First-principles data

DFT-PBEsol predicts that HfVO4 (Cmmm) (+2.25% uniaxial strain along [001], other dimensions held) has a net magnetization of 0.17 μ_B/atom.
DFT (LDA) predicts that Sn2Pb2CGe3 (R3m) has a near-Fermi-level density of states (DOS, window half-width ≈ 0.2 eV) of 0.116 states/eV per atom.
DFT-PBEsol gives Nb₅N₆ (No. 193) (+2.4% uniaxial strain along [11-20]) an energy relative to the unstrained structure of 8.132 meV atom⁻¹ and a σ (uniaxial, tension positive) of 10.01 GPa.
r2SCAN+D3(BJ) gives YScGaN₃ (No. 156) a heat of formation of -1.43 eV per atom.
PET-MAD-S 1.6 (machine-learned potential) predicts that TiIrSi₂ (No. 11) (-1% biaxial strain in the (001) plane) has an energy relative to the unstrained structure of 1.867 meV atom⁻¹ and a mean in-plane normal stress in the tension-positive convention of -2.065 GPa.
DFT-PBEsol gives AuBiTe₂ (No. 156) a near-Fermi-level density of states (DOS, window half-width ≈ 0.2 eV) of 0.292 states/eV per atom and a Fermi velocity averaged over the Fermi surface of 4.635 10⁵ m/s.
DFT-PBEsol gives Li4TiCO6 (C2) (-2% biaxial strain in the (001) plane) a directionally averaged hole effective mass (harmonic mean) of 2.194 m0, an energy relative to the unstrained structure of 3.225 meV atom⁻¹ and a mean in-plane normal stress in the tension-positive convention of -2.652 GPa.
rigid-ion Morse (force field) gives Sn2TiSiO8 (Cmm2) (remark: without LO-TO splitting) a highest Γ-point phonon frequency of 918 cm⁻¹.
RPBE predicts that PbSiCSn (No. 156) has a near-Fermi-level density of states (DOS, window half-width ≈ 0.2 eV) of 0.333 states/eV per atom.
DFT-PBE predicts that HfTi₂SiO₈ (No. 47) has a volume of 10.6 Å³ per atom.
When unstrained GaSe (hexagonal, P63/mmc) is measured, a = 3.755, c = 15.94 Å and the density is 5.03 g/cm³. PBE+D3(BJ) gives β-gallium(II) selenide (No. 194) (+2.4% biaxial strain in the (0001) plane) a unit-cell edge length a of 3.860 Å, a lattice parameter c of 15.73 Å, a mass per unit volume of 4.866 g cm⁻³, a mean NN distance of 2.475 Å, a minimum first-shell coordination distance d_min of Ga of 2.449 Å and a longest Ga bond length in the first coordination shell of 2.502 Å.
DFT (LDA) gives GeSiCSn (No. 31) a near-Fermi-level density of states (DOS, window half-width ≈ 0.2 eV) of 0.286 states/eV per atom.
DFT-r2SCAN predicts that TaNO (C2/m) (-1.6% biaxial strain in the (001) plane) has a directionally averaged hole effective mass (harmonic mean) of 1.008 m0, an energy relative to the unstrained structure of 11.32 meV atom⁻¹ and a mean in-plane normal stress in the tension-positive convention of -8.176 GPa.
Experiment gives SnSe2 (P-3m1) a volume of 25.64 Å³/atom (diffraction). PET-OMat-S+D3(BJ) (machine-learned potential) predicts that 1T-tin(IV) selenide (No. 164) has a volume of 25.7 Å³ per atom.
revPBE predicts that a two-dimensional crystal of PbSnO₂ (-1.5% uniaxial strain along a shortest lattice vector) (remark: doubtful) has an E_vac − E_VBM of 5.37 eV.
DFT-PBE predicts that calcium metasilicate (No. 167) (remark: without LO-TO splitting) has a highest Γ-point phonon frequency of 858 cm⁻¹.
PET-OMat-S (machine-learned potential) predicts that chalcopyrite lithium indium telluride has a second-order elastic constant C44 of 12.61 GPa, a Poisson's ratio νH in the Hill approximation of 0.328, an isotropic aggregate VP of 2.740 km s⁻¹, a speed of sound (shear waves, polycrystal) of 1.388 km s⁻¹ and a Debye temperature (elastic) of 142.8 K.
DFT-PBEsol gives marcasite-type iron diphosphide an incompressibility of 201 GPa.
In experiments on unstrained ZnTe (F-43m), the band gap is 2.39 eV (2 K). DFT-r2SCAN predicts that zinc telluride (No. 181) (+2.25% biaxial strain in the (0001) plane, other dimensions held) has a calculated bandgap energy of 0.67 eV.
DFT-r2SCAN predicts that Cu₂AlGaO₄ (No. 164) has a modulus of rigidity (Hill average) of 74.77 GPa, a modulus of elasticity (Hill average) of 197.2 GPa, a second-order elastic constant C11 of 285.2 GPa, a second-order elastic constant C12 of 87.32 GPa and a second-order elastic constant C13 of 101.6 GPa.
DFT-PBEsol gives Ga4Al4As7Sb (Pm) (-2% uniaxial strain along [001]) a longest As bond length in the first coordination shell of 2.479 Å and a mean transverse normal strain of 0.439 %.
Experimentally, CrN (Fm-3m) has a volume of 8.92 Å³/atom (diffraction). DFT-PBEsol predicts that chromium mononitride (No. 139) has a volume of 8.4 Å³ per atom.
DFT-r2SCAN gives ZnS (P63/mmc) (remark: doubtful: it includes the strain energy of another functional's geometry) a relative energy E_rel vs. the P63mc (form 1) polymorph of 320.8 meV atom⁻¹.
DFT-PBE gives CaHg₂Sb₂ (No. 139) (at 2 GPa) a near-Fermi-level density of states (DOS, window half-width ≈ 0.2 eV) of 0.478 states/eV per atom.
PW91 predicts that nickel monosilicide (No. 59) (+3.6% biaxial strain in the (001) plane) has a near-Fermi-level density of states (DOS, window half-width ≈ 0.2 eV) of 0.306 states/eV per atom, a Fermi velocity averaged over the Fermi surface of 5.515 10⁵ m/s, an energy relative to the unstrained structure of 28.39 meV atom⁻¹ and a mean in-plane normal stress in the tension-positive convention of 10.16 GPa.
DFT-PBEsol predicts that a two-dimensional crystal of lead(II) bromide has an electron affinity (EA) of 4.25 eV.
DFT-PBEsol gives ZrTa₈AlC₆ (No. 187) a unit-cell edge length a of 3.112 Å, a lattice parameter c of 24.86 Å, a mass per unit volume of 13.04 g cm⁻³, a mean NN distance of 2.283 Å, a minimum first-shell coordination distance d_min of Al of 2.861 Å and a longest Al bond length in the first coordination shell of 3.112 Å.
Experiment gives unstrained BaAlBO3F2 (P-62c) an optical gap of 7.52 eV (UV absorption edge). DFT-r2SCAN gives BaAlBO3F2 (P-62c) (-1.5% uniaxial strain along [0001]) a calculated Eg^dir of 7.427 eV.
SevenNet-l3i5 (machine-learned potential) predicts that tetragonal thallium indium ditelluride (remark: without LO-TO splitting) has a highest Γ-point phonon frequency of 163 cm⁻¹.
Stillinger-Weber (force field) gives Cd₂Hg₂S₃Se (No. 160) an incompressibility of 62 GPa.
DFT-r2SCAN gives Na₂LiTe₃ (No. 63) (remark: doubtful: it includes the strain energy of another functional's geometry) a heat of formation of -0.83 eV per atom.
DFT-PBEsol predicts that Cd2ZnSeTe2 (P3m1) (-0.75% biaxial strain in the (0001) plane) has a directionally averaged hole effective mass (harmonic mean) of 0.138 m0, an energy relative to the unstrained structure of 1.040 meV atom⁻¹ and a mean in-plane normal stress in the tension-positive convention of -0.634 GPa.